Computed values

crystal & space group & system & functional & remark & result & measured \\
\hline
the aqueous cleavage of the Si-O bond of Si(NHSiH3)2(OH)-OSiH3 (a cluster model of silicon oxynitride) by HF2⁻ & - & 3 further explicit waters, etchant at 1 mol/L, associative path & ωB97M-V/C-PCM//B3LYP-D4 & this method missed its lab check; the change with temperature is unreliable & log10 k (Eyring, per bond, k in s⁻¹, 80 °C, 1 M etchant) 3.4 & - \\
zinc-blende GaP & - & indium atom occupying a gallium lattice site (InGa), 1e20 neutral defects per cm³ at 300 K, in the relaxation time approximation & r²SCAN + T-matrix and Boltzmann transport & this method missed its lab check & phonon frequency at 50% thermal conductivity accumulation 1.6 THz; Λ$_{ph}$ at 50% cumulative κ$_{ph}$ 550 nm & - \\
Σ19 (116)[1$\bar{1}$0] symmetric tilt grain boundary in CsCl-type NiAl & - & - & r2SCAN & - & radius of the largest interstitial hole, to the nearest nucleus 2.00 Å & - \\
reaction N2* → 2 N* on Al-terminated θ-CuAl2(001) & - & - & harmonic transition-state theory on optB88-vdW//rev-vdW-DF2 & the same calculation in rev-vdW-DF2 missed its lab check on barriers; the surface itself rearranges & lg(k$_{fwd}$/s⁻¹) at 200 °C 5.8; lg(k$_{fwd}$/s⁻¹) at 300 °C 7.1; lg(k$_{fwd}$/s⁻¹) at 400 °C 8.0 & - \\
ZrN & Fm$\bar{3}$m, no. 225 & vacancy-mediated silver diffusion, substituting for N, as a complex with a vacant N site & r2SCAN & this method missed its lab check & Q at fixed vacancy concentration 3.20 eV & - \\
rock-salt MgO & - & antimony atom occupying a magnesium lattice site (SbMg), defect charge +3, carrier-phonon scattering not included & HSE06 (partly with r²SCAN force constants) + T-matrix and Boltzmann transport & the same calculation in r2SCAN missed its lab check on dopants that give free carriers; the defect's scattering is probably a little low & lattice contribution to the thermal conductivity at 300 K with 1 × 10¹⁷ defects per cm³ 54.8 W m⁻¹ K⁻¹; lattice thermal conductivity (LTC) with 1 × 10^18 defects/cm^3 at T = 300 K 54.5 W m⁻¹ K⁻¹; phonon contribution to the thermal conductivity at 300 K with 1 × 10¹⁹ defects per cm³ 51.7 W m⁻¹ K⁻¹; lattice thermal conductivity at 300 K for a defect concentration of 1 × 10²⁰ cm⁻³ 36.9 W m⁻¹ K⁻¹; κ$_{ph}$ (T = 300 K, n$_{def}$ = 1 × 10²¹ cm⁻³) 14.9 W m⁻¹ K⁻¹ & - \\
second intermediate in the aqueous cleavage of the Si-O bond of SiF3-OSO2OH (a cluster model of SiO2 in sulfuric acid) by water (helped by H3PO4) & - & 3 further explicit waters, etchant at 1 mol/L, associative path; at this point: adduct & ωB97M-V/SMD//B3LYP-D4 & - & Si–O(leaving group) Wiberg bond index 0.46; IAO atomic charge at the Si centre 1.98 e; leaving O atom charge (IAO) -0.94 e & - \\
α-cristobalite SiO2(101) with 4.9 single silanols per nm² & - & band of the Si-H stretch of SiH2 bonded to two O (2 modes per cell) at the reacting site after the step O-SiH3* + H2O → O-SiH2(OH)* + H2 (earlier: SiH3(NiPr2) binds at O-H and loses NiPr2 as HNiPr2), 1.6 nm² cell & rev-vdW-DF2 & such values missed their lab check in r2SCAN+rVV10; the product may have lower forms & intensity-weighted band center in the harmonic approximation 2193 1/cm & - \\
Mo & Im$\bar{3}$m, no. 229 & Mo-site W impurity at the edge dislocation (b = 1/2⟨111⟩), slip vector 1/2⟨111⟩ on (110), line sense along ⟨112⟩, one defect per 7.7 Å of dislocation length & RPBE on PBEsol geometries & the same calculation in r2SCAN missed its lab check in other metals; only the best place tried, as it's hardly bound or is repelled & segregation energy to the dislocation, sign chosen so that positive means attraction 0.00 eV & - \\
amorphous In-Ga-Zn oxide (In:Ga:Zn = 3:1:2) & - & Zn atom (neighbours O at 1.87, 1.93 and 2.01 Å; nearest metal Zn at 3.00 Å; 2.25 Å from the defect) at an O vacancy (charge +1; the missing O was bonded to 1 In, 1 Ga and 2 Zn; nearest metals Ga at 2.0 Å, Zn at 2.1 Å, Zn at 2.3 Å, In at 2.6 Å and Ga at 3.3 Å) & HSE06 on r²SCAN geometries & a learned potential made the glass; this form is never the stable one in HSE06 & l = 0 component of the spin population in the atom's PAW augmentation sphere 0.008 electrons; on-site p spin magnetisation within the PAW radius 0.018 electrons; d component of the site-projected spin magnetisation (PAW sphere) 0.010 electrons & - \\
e + ZrHCl → H + ZrCl+ + 2e (dissociative ionization, gas phase) & - & - & PBE0-D3(BJ)//ωB97X-D3(BJ) & not checked against measurements & thermodynamic threshold (T = 0 K) 9.58 eV & - \\
Al adatom on CuAl(11$\bar{1}$) (C2/m phase, Al-terminated) & - & most stable displacive 1×1 reconstruction found, indexed in the β = 125° cell & r²SCAN + transition-state theory with r²SCAN vibrations & this method missed its lab check on pure metals' adatoms; its lowest form is Al vacancy plus 2 × Al adatom; a lower form of the defect may exist; this form of the face wouldn't be stable in equilibrium; the path runs obliquely to this direction & log10 of the [1$\bar{1}$0]-direction defect diffusion coefficient in cm²/s at 300 °C -10.1 & - \\
amorphous In-Zn oxide (In:Zn = 1:3) & - & Zn atom (bonded to 5 O; 3.37 Å from the defect) at an O vacancy (charge 0; the missing O was bonded to 1 In and 3 Zn; nearest metals In at 1.7 Å, Zn at 1.8 Å, Zn at 1.9 Å, Zn at 2.3 Å and Zn at 3.4 Å) & HSE06 on r²SCAN geometries & such values missed their lab check; a learned potential made the glass & ⁶⁷Zn C_Q -13.8 MHz & - \\
gaseous BHF⁺ & - & singlet, cation of: fluorohydridoboron & ωB97X-D3(BJ) & - & harmonic frequency 1 of 4 (lowest to highest) 736 1/cm; harmonic frequency 2 of 4 (lowest to highest) 744 1/cm; harmonic frequency 3 of 4 (lowest to highest) 1641 1/cm; harmonic frequency 4 of 4 (lowest to highest) 2853 1/cm & - \\
full-Heusler LiRhGa$_{2}$ & - & - & PBEsol & - & a-axis lattice constant 5.988 Å & a = 6 Å (single crystal, 295 K, single-crystal X-ray diffraction) \\
polar o-Hf$_{0.5}$Zr$_{0.5}$O$_{2}$ co-doped on the cation sublattice with Y (12.5%) and Nb (12.5%) & - & stress-free cell, one SQS of composition Hf$_{12}$Zr$_{12}$Y$_{4}$Nb$_{4}$O$_{64}$, uniform +P to -P reversal, polar ↔ spacer layers & PBEsol & the same calculation in r2SCAN+rVV10 missed its lab check; another path to the same state is lower; real films switch at far lower fields & forward intrinsic coercive field (maximum-slope estimate from the switching path) 11.6 MV/cm; backward-switching intrinsic E$_{c}$, from the steepest gradient of the energy–polarization path 12.8 MV/cm & - \\
cubic Sc2O3 & Ia-3 & Mo on Sc's site, on the 8a site with 6 O neighbours at a mean 2.12 Å & r²SCAN with HSE06 band edges & - & most positive stable charge 3 e; lowest stable charge state -1 e & - \\
Y$_{2}$Pt & Pnma, no. 62 & relaxed using the r2SCAN functional, b the shortest axis and c the longest & HSE06 + Boltzmann transport with a constant mean free path & the same calculation in r2SCAN missed its lab check; so anisotropic that a polycrystal's value can lie far from the mean & ordinary Hall coefficient for B ∥ a and ω$_{cτ}$ ≪ 1 at 295 K (R$_{H}$ < 0 for electrons) -0.707 ×10⁻¹⁰ m³/C; weak-field ordinary Hall coefficient at 295 K with the magnetic field along the b axis -3.78 ×10⁻¹⁰ m³/C; low-field ordinary R$_{H}$ (295 K, H ∥ c) 4.01 ×10⁻¹⁰ m³/C; direction-averaged ordinary low-field Hall coefficient R$_{H}$ at 295 K (negative for electrons) -0.160 ×10⁻¹⁰ m³/C & - \\
amorphous InGaO_x (In/Ga = 1/2) & - & O atom (neighbours Ga at 1.81 Å (which has 4 O), Ga at 1.89 Å (6 O), In at 2.03 Å (5 O); 2.52 Å from the defect) at an O vacancy (charge 0; the missing O was bonded to 2 In and 2 Ga; nearest metals Ga at 1.8 Å, In at 1.8 Å, Ga at 2.2 Å, In at 2.8 Å and Ga at 3.5 Å) & HSE06 on r²SCAN geometries & such values missed their lab check; a learned potential made the glass; includes a lasting rearrangement of the glass & C_Q(¹⁷O) 5.52 MHz; EFG asymmetry parameter η 0.11 & - \\
gas-phase reaction NbEtCl4 → NbCl4 + Et & - & - & CCSD(T)//PBE0-D3(BJ) & not checked against measurements & BDE at 298 K 161.8 kJ mol⁻¹ & - \\
Rh & Fm-3m & free-standing 0.67 nm thick (110) film, 5 atomic layers, with 9.8 Cl atoms/nm² adsorbed in an ordered layer on the top face & r2SCAN & not checked against measurements; magnetic here, unlike the bulk, perhaps spuriously; the adsorbed atoms are so close that they probably repel and overlap & E$_{ads}$ per Cl atom (vs. ½ Cl$_{2}$, negative = exothermic, ZPE excluded) -1.43 eV & - \\
tetragonal (P42/nmc) ZrO2 with Ce on 12.5% of the cation sites, with the dopants filling adjacent cation planes in turn, normal to the polar phase's b axis & - & stress-free, Zr28Ce4O64 cell & LDA & - & minimum pseudocubic lattice parameter 5.076 Å; intermediate-length cell edge in the pseudocubic setting 5.080 Å; longest pseudocubic lattice parameter 5.139 Å & - \\
formation of the Si(OH)$_{2}$⁺/F⁻ ion pair in electron collisions with free SiF(OH)$_{2}$ molecules & - & - & ωB97M-V//ωB97X-D3(BJ) & not checked against measurements & thermodynamic threshold (T = 0 K) 10.15 eV & - \\
gas-phase dissociation Ir(EtCp)(C2H4)2 → Ir(C2H4)2 + EtCp & - & - & r²SCAN-D4//ωB97X-D3(BJ) & not checked against measurements & energy required to break the bond at T = 0 K 3.59 eV & - \\
aqueous [MoOF2(OH)2]⁻ & - & distorted trigonal bipyramidal, doublet & ωB97M-V/SMD//B3LYP-D4 with no outer waters & - & Mo charge in Knizia's intrinsic atomic orbital scheme 1.89 e; average F ligand charge (IAO) -0.63 e; IAO charge q(O) of the oxo group -0.65 e; average IAO charge per hydroxide ligand -0.50 e; partial charge on the most positive H atom from intrinsic atomic orbital analysis 0.392 e; atomic spin population of molybdenum 0.96 & - \\
tetragonal PbTiO$_{3}$(001) thin film (space group P4mm) with platinum (001) top and bottom electrodes shorted together & - & 21 cation planes thick, ending in PbO, fcc Pt strained to fit the film, abrupt single-domain model & TASK on r²SCAN+rVV10 geometries & not checked against measurements & internal electric field along the film normal (positive along the polarization) -1.1 MV/cm & - \\
beta-Si$_{3}$N$_{4}$ & P6$_{3}$/m, no. 176 & antimony atom occupying a nitrogen lattice site (SbN), q = -1, S = 1/2, 3-fold coordinated N site with a mean Si–N distance of 1.74 Å, approximate Cs symmetry & PBEsol on HSE06 geometries & this charge is never the stable one & total spin population on the N atoms 0.38 electrons; total spin population on the Sb atoms 0.01 electrons; total spin population on the Si atoms 0.61 electrons & - \\
aqueous conversion of [CoCl2(H2O)4] (octahedral, quartet) to [CoCl2(H2O)3] (trigonal bipyramidal, quartet) & - & stoichiometry completed with H₂O(l) & LC-ωPBE-D3(BJ)/SMD//B3LYP-D4 with no outer waters & not checked against measurements & ΔG⦵ at 25 °C -8.5 kJ mol⁻¹ & - \\
amorphous HfO2 with 6.7 OH per nm² & - & reaction O-H* + Hf(MeCp)2Me(OMe) → O-Hf(MeCp)2(OMe)* + CH4 (Hf(MeCp)2Me(OMe) = methoxo(methyl)bis(methylcyclopentadienyl)hafnium) at a full inhibitor layer of acetylacetone (enol) (bound by Hacac + OH* → C5H7O2* + H2O; 3.3 per nm²), less one molecule per cell,, 1.19 nm² cell, gas at 10 Pa & transition-state theory on optB88-vdW//r²SCAN+rVV10 & not checked against measurements; an unconfirmed saddle; one patch of a glass that a learned potential made; the separated products may be too high; with estimated vibrations & common logarithm of the net per-site reaction rate in s⁻¹ at 150 °C, competition from other reactions ignored -13.8; common logarithm of the net per-site reaction rate in s⁻¹ at 250 °C, competition from other reactions ignored -12.1; common logarithm of the net per-site reaction rate in s⁻¹ at 350 °C, competition from other reactions ignored -10.9 & - \\
(Ba, Ta) co-doped rutile TiO$_{2}$ with 1 Ba and 2 Ta on Ti sites in 8 formula units & - & T = 0 K, single domain, strain fixed at the zero-stress geometry, most favorable configuration found, SG Cm, ideal rutile cell axes, a ≤ b & PBEsol & the same calculation in r2SCAN+rVV10 missed its lab check; the rutile cell is probably only metastable; the rutile cell is partly reconstructed; undoped rutile TiO2 comes out much too soft & average static dielectric constant 26.0; static ε$_{r}$ (E ∥ a) 25.1; static dielectric tensor component ε$_{bb}$ 25.1; static dielectric tensor component ε$_{cc}$ 27.9 & - \\
gas-phase dissociative ionization e⁻ + Mo(MeCp)(CO) → Mo(MeCp)⁺ + CO + 2 e⁻ & - & - & B2GP-PLYP-D3(BJ)//ωB97X-D3(BJ) & not checked against measurements; a ground state's spin is unsure; spin-contaminated & thermodynamic threshold (T = 0 K) 8.03 eV & - \\
a-InGaZnO$_{4}$ (cooling rate 3 K/ps) & - & Ga atom (with a share of the trapped electrons; neighbours O at 1.88, 1.88 and 1.97 Å; nearest metal Zn at 2.51 Å; 1.41 Å from the defect) at an O vacancy (charge 0; the missing O was bonded to 2 Ga and 1 Zn; nearest metals Ga at 1.4 Å, Zn at 1.4 Å, Ga at 2.1 Å, Zn at 3.5 Å and Zn at 3.6 Å) & r2SCAN & such values missed their lab check; a learned potential made the glass & C_Q(⁷¹Ga) -22.6 MHz; EFG asymmetry parameter η 0.85 & - \\